First-principles data

compound; symmetry; system; method; remark; result; observed
gallium aluminum nitride Ga₂AlN₃; P3m1; +1% biaxial strain in the (11-20) plane; GGA-PBEsol; -; CBM effective mass 0.21 m_e; -
lutetium silver zinc phosphide LuAgZnP₂; P3m1; -; GW (G0W0 from PBE); doubtful; calculated smallest direct gap 1.133 eV; -
wurtzite InSb; P6₃mc; -; DFT-LDA; without LO-TO splitting; top zone-centre optical mode 186 1/cm; InSb (zinc blende, F-43m): highest zone-centre phonon = 180 cm⁻¹ (Raman spectroscopy)
iron selenide FeSe; Cmme; -; r²SCAN; -; net spin moment 0.00 μB per atom; -
Mo; Im-3m; -; GGA-PBEsol; -; "electronic DOS in a window of about ±0.2 eV centered on the Fermi energy 0.618 states/eV per atom; average vF 8.006 10⁵ m/s"; -
nickel copper indium antimonide Ni₂CuInSb; P3m1; -; MACE-MPA-0 (machine-learned potential); -; cell volume per atom 16.2 Å^3/atom; -
tiemannite (HgSe); -; -; MACE-MPA-0 (machine-learned potential); -; "shear modulus (VRH average) 13.29 GPa; E_VRH 35.90 GPa; C11 48.87 GPa; C12 35.49 GPa; C44 20.99 GPa; Poisson's ratio from the Hill-averaged bulk and shear moduli 0.350"; shear modulus = 14.8 GPa (isotropic average of measured elastic constants), C11 = 61 GPa (300 K), C12 = 43.1 GPa (at 300 K, by pulse-echo sound-velocity measurements), C44 = 22 GPa (single crystal, 298 K), Poisson's ratio = 0.361 (isotropic average of measured elastic constants)
ordered WS₀.₇₅Se₁.₂₅; Cm; +1.5% biaxial strain in the (100) plane; DFT-LDA; -; harmonic mean of the directional hole effective masses 0.669 m_e; -
CsRbSiBrI₅; Imm2; +0.8% biaxial strain in the (001) plane; HSE06@PBE; -; calculated bandgap energy 1.12 eV; -
sodium tin tungsten oxide Na₆SnWO₈; P2; +2.4% biaxial strain in the (001) plane; PET-MAD-S 1.6 (machine-learned potential); -; "strain energy per atom 7.725 meV per atom; average in-plane stress (σxx + σyy)/2 (tensile > 0) 4.054 GPa"; -
Li2PbNAs; P4/mmm; +0.5% biaxial strain in the (001) plane; GGA-PBE; -; lattice strain Δd/d0 of the (001) planes -0.237 %; -
aluminum vanadium oxide AlVO₄; P4̄2₁m; at 4 GPa; GGA-PBEsol; -; calculated smallest direct gap 1.062 eV; -
BiSb₃Te₆; -; two-dimensional (2D) nanosheet; GGA-PBE; -; E_vac − E_CBM 3.93 eV; -
HfTi3Si4; Pm; -1.2% uniaxial strain along [001]; GGA-PBEsol; -; cell volume per atom 15.0 Å^3/atom; -
intermetallic IrCo₃; R3̄m; -; PW91; -; calculated bandgap energy 0.00 eV; -
ordered MoS₀.₅Se₁.₅; P3m1; -0.75% biaxial strain in the (0001) plane; GGA-PBE; -; calculated bandgap energy 0.68 eV; -
NbOS; Cmmm; -; SevenNet-0 (machine-learned potential); without LO-TO splitting; top zone-centre optical mode 496 1/cm; -
Li₂NbAsO₆; R3; +3% uniaxial strain along [0001]; PET-OMat-S+D3(BJ) (machine-learned potential); -; "strain energy per atom 2.988 meV per atom; stress along the uniaxial loading direction (positive for tension) 3.198 GPa"; -
HfTaCN; P3m1; -; GGA-PBE; -; "electronic DOS in a window of about ±0.2 eV centered on the Fermi energy 0.691 states/eV per atom; average vF 3.120 10⁵ m/s"; -
InPGe; P6₃/mmc; -; GGA-PBEsol; -; ΔEf 0.29 eV per atom; -
MnSe2O6; P21/c; -1.5% uniaxial strain along [001]; GGA-PBEsol; -; calculated bandgap energy 1.28 eV; -
GeSb₂Se₄; -; two-dimensional (2D) nanosheet; HSE06@PBE; -; calculated smallest direct gap 0.763 eV; -
NbMoS4; P-6m2; +1.5% biaxial strain in the (0001) plane; GGA-PBE; -; calculated bandgap energy 0.00 eV; -
Zr₂NCl; P6̄m2; -; PET-OMat-S (machine-learned potential); -; cell volume per atom 15.4 Å^3/atom; -